Simulation summary

DFT-PBE run on GeHfO4 in Cmmm, (100) surface, 13.1 Å film finished: ionisation energy = 7.81 eV
DFT (LDA) run on LaAlO3(100) surface in I4/mcm, no. 140, 10.8 Å film finished: ionisation energy = 6.56 eV
WC run on La2ScInO6(010) surface in P21/c, no. 14, 11.7 Å film finished: ionisation energy = 5.60 eV
DFT (LDA) run on SiO2(010) surface in Cc, no. 9, 13.2 Å film finished: ionisation energy = 6.83 eV [experimental value: SiO2 (amorphous): ionisation energy 9.4 eV]
DFT-PBE run on CuSe2(110) surface in Pa-3, no. 205, 4.4 Å film finished: ionisation energy = 5.45 eV
DFT-PBEsol run on Cd3Se2S(010) surface in Cmc21, no. 36, 7.4 Å film finished: ionisation energy = 5.78 eV
DFT (LDA) run on BN in P-6m2, no. 187, isolated sheet, 3 layers finished: ionisation energy = 6.04 eV
HSEsol run on MgV2O6(010) surface in C2/m, no. 12, 6.9 Å film finished: ionisation energy = 8.82 eV
DFT (LDA) run on zinc-blende Si0.5Ge0.5(110) surface in F-43m, no. 216, 7.9 Å film, hydrogen-capped finished: ionisation energy = 4.38 eV
DFT-r2SCAN run on Hf2Zr3S10, sheet finished: ionisation energy = 6.78 eV
r2SCAN+rVV10 run on B1 CdO(001) surface, 4.7 Å film finished: ionisation energy = 5.01 eV
DFT-PBEsol run on SrCaTi2O6(100) surface in I-42m, no. 121, 8.1 Å film finished: ionisation energy = 6.20 eV
BLYP run on PbCdSSe in R3m, (11-20) surface, 8.5 Å film finished: ionisation energy = 5.02 eV
DFT-PBE run on N-melilite La2Si3N4O3(100) surface, 11.7 Å film finished: ionisation energy = 3.89 eV
DFT-PBE run on zircon-type CaCrO4(110) surface, 10.4 Å film (remark: doubtful) finished: ionisation energy = 7.47 eV
SCAN run on Mg2AsCl(11-20) surface in R3m, no. 160, 6.5 Å film finished: ionisation energy = 4.73 eV
DFT-PBEsol run on 4H-Ge(0001) surface, 6.6 Å film, hydrogen-capped finished: ionisation energy = 4.56 eV
PBE+D3(BJ) run on BaCO3(001) surface in Pnma, no. 62, 13.3 Å film finished: ionisation energy = 3.99 eV
DFT (LDA) run on HfSSe in C2/m, sheet, 1 layer finished: ionisation energy = 5.91 eV
rSCAN run on BiSb(11-20) surface in R3m, no. 160, 11.2 Å film finished: ionisation energy = 4.64 eV
HSE06+D3(BJ) run on TlAlPAs(11-20) surface in P3m1, no. 156, 4.1 Å film finished: ionisation energy = 5.92 eV
DFT-PBE run on ordered Sb2S0.5Se2.5, isolated sheet finished: ionisation energy = 5.30 eV
DFT-PBE run on GaSb(110) surface, 11.0 Å film finished: ionisation energy = 4.50 eV [experimental value: ionisation energy 4.91 eV ((110) face)]
DFT-PBE run on ordered PbS0.5Se0.5(11-20) surface in R-3m, no. 166, 8.5 Å film finished: ionisation energy = 4.60 eV
PBE+D3(BJ) run on ordered Ge0.5Sn0.5O2(010) surface in Cmmm, no. 65, 13.1 Å film finished: ionisation energy = 7.28 eV
DFT-PBE run on CsRbClI(11-20) surface in R3m, no. 160, 7.7 Å film finished: ionisation energy = 5.04 eV
HSE06@PBE run on scheelite-type YAsO4(001) surface, 11.1 Å film finished: ionisation energy = 8.69 eV
DFT-PBE run on ZnSnN2(11-20) surface in R3m, no. 160, 6.8 Å film finished: ionisation energy = 5.21 eV
WC run on InBP2 in R3m, (11-20) surface, 3.7 Å film finished: ionisation energy = 5.42 eV
revPBE+D3(BJ) run on AlH3(11-20) surface in R-3c, no. 167, 4.5 Å film finished: ionisation energy = 6.50 eV
HSE06+D3(BJ)-ATM run on W3Te2Se4, isolated sheet finished: ionisation energy = 5.20 eV
DFT-PBE run on galena (PbS) in Fm-3m, no. 225, (110) surface, 8.5 Å film finished: ionisation energy = 4.66 eV [experimental value: PbS (Fm-3m): ionisation energy 5 eV (photoemission threshold)]